Calculations on ZrNbAs (zirconium niobium arsenide) (No. 139) with DFT-HSE06 yield a lowest ω_opt(Γ) (< 0 if imaginary) of 118.0 cm^-1.
With DFT-PBEsol, we obtain for Cu2CdGeSe4 (I-4) (on the lattice of Cu2ZnGeSe4) (remark: without LO-TO splitting) a top zone-centre optical mode of 267 cm^-1. Experiment gives unstrained Cu2CdGeSe4 (Pmn21) a highest zone-centre phonon of 277 cm⁻¹ (powder, 295 K, micro-Raman).
With M05, we obtain for ordered Sc₀.₅Al₀.₅BN₂ (No. 6) a computed smallest direct gap of 4.648 eV.
With DD-r²SCANH, we obtain for AgIn₄AlSe₈ (silver indium aluminum selenide) (No. 111) a computed energy band gap of 1.7 eV.
With MACE-MPA-0 (machine-learned potential), we obtain for La2Co2Al (Immm) (remark: doubtful: it relaxed to a cell whose proportions differ from the given one's by over 8%; without LO-TO splitting) a top zone-centre optical mode of 271 cm^-1.
With DFT-PBEsol, we obtain for K₂GaF₅ (potassium gallium fluoride) (No. 123) a lowest ω_opt(Γ) (< 0 if imaginary) of 52.93 cm^-1, an average high-frequency dielectric constant of 1.956, a long-wavelength refractive index n∞ averaged over polarisation directions of 1.399 and a signed birefringence (nε − nω) of 0.033.
With AM05, we obtain for Zr3SiC (Pm-3m) a DOS within ~0.2 eV of EF of 0.763 states/eV per atom.
With DFT-r2SCAN, we obtain for Al2InGa2As5 (Cm) a mh* (harmonic average over directions) of 0.194 m_0, a highest Γ-point phonon frequency of the simulation cell of 361.5 cm^-1 and an energy of mixing ΔE_mix (reference states: Al₃Ga₂As₅ and In₃Ga₂As₅, both in space group Imm2) of 4.265 meV per atom.
With DFT-PBEsol, we obtain for ordered Mg₀.₇₅Hg₀.₂₅S₀.₂₅Se₀.₇₅ (No. 38) a CBM effective mass of 0.14 m_0.
With HISS, we obtain for Al₃N₂P (No. 156) (+3% shear deformation between [0001] and [112̄0]) a strain energy per atom of 2.728 meV per atom and a τ of 2.228 GPa.
Calculations on TiSnSe₄ (titanium tin selenide) (No. 17) with DFT (LDA) yield a computed energy band gap of 0.9 eV.
Calculations on Mn₂FeGe (manganese iron germanide) (No. 123) with DFT-PBEsol yield a longitudinal sound velocity vl (polycrystalline) of 6.396 km s⁻¹, a polycrystalline transverse sound velocity of 3.492 km s⁻¹ and a ΘD (elastic) of 511.8 K.
With DFT (LDA), we obtain for Cu₂HgPbS₂Se₂ (No. 42) a DOS within ~0.2 eV of EF of 0.292 states/eV per atom.
With LAK, we obtain for SrAg2Al3 (P6/mmm) a DOS within ~0.2 eV of EF of 0.286 states/eV per atom.
Calculations on WZ gallium(III) arsenide (under biaxial strain of +1.5% in the (112̄0) plane) with GFN1-xTB (tight binding) (remark: without LO-TO splitting) yield a top zone-centre optical mode of 212 cm^-1. Experimentally, GaAs (P63mc) has a highest zone-centre phonon of 267 cm⁻¹ (nanostructure, Raman scattering at room temperature).
With mTASK, we obtain for CuTaO₃ (copper tantalum oxide) (No. 148) a computed energy band gap of 2.0 eV. In the lab, CuTaO3 (R-3c) shows a band gap of 2.23 eV (powder, diffuse reflectance).
With DFT-HSE06, we obtain for the Ta-Fe-Rh compound TaFeRh₂ (No. 123) a DOS within ~0.2 eV of EF of 0.228 states/eV per atom, a DOS spin polarization near EF of -59.76 % and a maximum local spin moment of 3.251 μ_B.
Calculations on NbHfCN (No. 119) with DFT-PBEsol yield a lowest ω_opt(Γ) (< 0 if imaginary) of 144.2 cm^-1.
Calculations on Ca₄ClF₃At₄ (No. 121) with rVV10 yield a volume per atom of 28 Å3/atom.
Calculations on KInS (P21/m) (+1% biaxial strain in the (001) plane) with DFT-r2SCAN yield a distance from In to its farthest first-shell neighbor of 2.901 angstrom and an out-of-plane strain normal to (001) of -0.643 %.
With PET-MAD-S 1.6 (machine-learned potential), we obtain for ordered Cd₀.₂₅Hg₀.₇₅Te (No. 115) (keeping the MgHg₃Te₄ lattice) (remark: without LO-TO splitting) a top zone-centre optical mode of 144 cm^-1.
Calculations on GaB₂N₂P (No. 119) (9 GPa) with DFT-r2SCAN yield a volumetric strain of -3.790 %.
Calculations on the Ca-Cu-Ga compound Ca₂Cu₃Ga (No. 8) with DFT-HSE06 yield a volume per atom of 20 Å3/atom.
Calculations on Al₅P₃Se₃ (No. 25) with SCAN+rVV10 yield a CBM effective mass of 0.37 m_0.
With rev-vdW-DF2, we obtain for Pb₃ZnSe₂Te₂ (No. 160) (remark: doubtful: the gap is so narrow that the bands may be crossed or inverted) a computed smallest direct gap of 0.513 eV.
With BEEF-vdW, we obtain for the Mg-Hf-Ag-Zn compound MgHfAgZn (No. 216) a lowest ω_opt(Γ) (< 0 if imaginary) of 110.0 cm^-1.
With SevenNet-l3i5 (machine-learned potential), we obtain for the Ba-Cd-Ag compound Ba₂Cd₃Ag (No. 166) (remark: without LO-TO splitting) a top zone-centre optical mode of 117 cm^-1.
Calculations on SnSi3 (P-6m2) with DFT-r2SCAN yield a unit cell dimension a of 4.027 angstrom, a cell parameter along the c axis of 13.38 angstrom, a mass density of 3.588 g/cc and a mean distance to the closest neighbouring atom of 2.422 angstrom.
Calculations on the La-Nb-Al compound LaNb₂Al₄ (No. 139) with DFT-PBEsol yield an electron-phonon resistivity at 300 K of 65 μΩ·cm.
Calculations on galena (lead(II) sulfide) (No. 225) with optB88-vdW (remark: without LO-TO splitting) yield a top zone-centre optical mode of 41 cm^-1. Experiment gives it a highest zone-centre phonon of 65 cm⁻¹ (at 300 K).
Calculations on the W-Pt compound WPt₂ (No. 63) with SevenNet-0 (machine-learned potential) yield an E_form of -0.4 eV/atom.
With r²SCAN+rVV10, we obtain for the Mo-Cr-Mn compound Mo₂CrMn₃ (No. 166) (under biaxial strain of +1% in the (0001) plane) a volume per atom of 12 Å3/atom.